In experiments on undoped LiNbO3 (trigonal, R3c), the band gap is 4.2 eV (single crystal). According to TASK, $\mathrm{K_{Nb}}$ in ilmenite lithium niobate (1 in 8) has a computed widest DOS gap near the Fermi level E$_F$ of 2.204 eV and a computed energy gap between occupied and unoccupied states of 0.000 eV.

At the HSEsol level, $\mathrm{Mn_{Fe}}$ in Sr$_3$HfFe$_2$O$_9$ (P$\bar{3}$m1) (1 in 6) shows a computed widest DOS gap near the Fermi level E$_F$ of 0.757 eV and a total spin moment m$_s$ of the cell of 23 Bohr magnetons.

At the HSE level, MgCd$_5$S$_6$ (P3m1) shows a computed widest DOS gap near the Fermi level E$_F$ of 2.388 eV and a computed energy gap between occupied and unoccupied states of 2.388 eV.

At the HSE level, a neutral S vacancy (next to 2 Au) in LaAuS2 (Pc) (32-atom cell) shows a computed widest DOS gap near the Fermi level E$_F$ of 2.508 eV and a computed energy gap between occupied and unoccupied states of 2.508 eV.

When undoped SiO2 (phase not stated) is measured, the band gap is 9.0 eV (300 K). According to RS-DDH, F substituting for O (site 2 of 4) in SiO2 (Pmma) (1 in 24) (remark: doubtful: the cell's symmetry or starting geometry may have kept it from a lower structure) has a computed widest DOS gap near the Fermi level E$_F$ of 5.542 eV, a computed energy gap between occupied and unoccupied states of 5.542 eV and a largest local spin magnetic moment μ$_{spin}$ of 0.134 Bohr magnetons.

At the AM05 level, InAlSb$_2$ (Pm) shows a computed widest DOS gap near the Fermi level E$_F$ of 0.449 eV and a computed energy gap between occupied and unoccupied states of 0.449 eV.

According to HSE, Al substituting for Ge in BaAu2GeTe4 (I222) (1 in 4) has a computed widest DOS gap near the Fermi level E$_F$ of 0.350 eV and a computed energy gap between occupied and unoccupied states of 0.000 eV.

Experimentally, undoped Mg2PN3 (Cmc21) has a band gap of 5.0 eV (powder, diffuse reflectance). At the B3LYP level, $\mathrm{Sb_{P}}$ in wurtzite-derived Mg$_2$PN$_3$ (1 in 12) shows a computed widest DOS gap near the Fermi level E$_F$ of 4.992 eV and a computed energy gap between occupied and unoccupied states of 4.992 eV.

Measurements on undoped BaO (Fm-3m) find a band gap of 4.2 eV (single crystal). According to HSE, Si substituting for O in rock-salt BaO (Fm-3m) (1 in 27) (remark: doubtful) has a computed widest DOS gap near the Fermi level E$_F$ of 1.094 eV and a computed energy gap between occupied and unoccupied states of 1.094 eV.

At the HSE level, $\mathrm{Si_{B}}$ (site 2 of 2) in Al$_5$B$_2$N$_7$ (R3m) (12.5% Si) shows a computed widest DOS gap near the Fermi level E$_F$ of 2.979 eV and a computed energy gap between occupied and unoccupied states of 0.000 eV.

According to DD-r2SCANH, neutral $\mathrm{He_{i}}$ in LaAgOSe (P4/nmm) (32-atom cell) has a computed widest DOS gap near the Fermi level E$_F$ of 2.677 eV and a computed energy gap between occupied and unoccupied states of 2.677 eV.

At the HSE level, $\mathrm{Ge_{Ga}}$ in GaAl$_2$P$_3$ (P31m) (1 in 6) shows a computed widest DOS gap near the Fermi level E$_F$ of 1.720 eV and a computed energy gap between occupied and unoccupied states of 0.000 eV.

At the HSE level, SrB$_2$F$_8$ (C2/m) shows a computed widest DOS gap near the Fermi level E$_F$ of 10.70 eV and a computed energy gap between occupied and unoccupied states of 10.70 eV.

At the r²SCAN level, neutral $\mathrm{V_{Rb}}$ in RbNaO (P4/nmm) (24-atom cell) shows a computed widest DOS gap near the Fermi level E$_F$ of 2.775 eV and a computed energy gap between occupied and unoccupied states of 0.000 eV.

When CaSnN2 (R-3m) is measured, the band gap is 2.3 eV (UV-vis diffuse reflectance). At the HSE level, CaSnN2 (I-42d) shows a computed widest DOS gap near the Fermi level E$_F$ of 2.339 eV and a computed energy gap between occupied and unoccupied states of 2.339 eV.

According to HSE, a neutral Al-on-Ga antisite (site 1 of 4) in Ga5Al3Sb8 (Cmm2) (32-atom cell) has a computed widest DOS gap near the Fermi level E$_F$ of 1.200 eV and a computed energy gap between occupied and unoccupied states of 1.200 eV.